Calculated properties

Calculations on BSF [R3m] (on the lattice of BSeF) with ωB97X yield a computed energy gap of 9.83 eV.

Calculations on Mg2Cd5Te7 [Imm2] with DFT-HSE06 yield a computed energy gap of 2.07 eV.

With DFT-HSE06, we obtain for Pd5Al [C2/m] a computed energy gap of 0.00 eV.

Calculations on BaSc2AgZn [I4mm] with AM05 yield a computed energy gap of 0.00 eV.

With DFT-r2SCAN, we obtain for Ti2Sn3C5 [R3m] a computed energy gap of 0.96 eV.

Calculations on Ba2NF [R-3m] with DFT-HSE06 yield a computed energy gap of 1.93 eV.

Calculations on PbTaNbO6 [Cm] with PBE0+SOC yield a computed energy gap of 4.51 eV.

With PBE0-1/3, we obtain for TiSi2C3 [Imm2] a computed energy gap of 3.06 eV.

Calculations on GeSi11 [P-4m2] with HSEsol yield a computed energy gap of 1.03 eV.

Calculations on Ga3AlAsSbP2 [Pmm2] with HISS+SOC yield a computed energy gap of 1.48 eV.

In experiments on MgZn2O3 (alloy, P63mc), the band gap is 3.99 eV (film, optical transmission). With HSE12s, we obtain for MgZn2O3 [I-4m2] (-1.5% biaxial strain in the (110) plane) a computed energy gap of 3.57 eV.

Calculations on Li3CeBi2 [P-3m1] with HISS yield a computed energy gap of 0.38 eV.